Simulation summary

B2 PdCu (space group Pm-3m)
functional: MACE-MPA-0 (machine-learned potential)
mean atomic volume: 13.8 Å³ per atom
expt.: volume 13.34 Å³/atom (diffraction)

BaSrMgTeO6 (space group Cm)
functional: PBEsol
electron effective mass m*: 0.37 m_0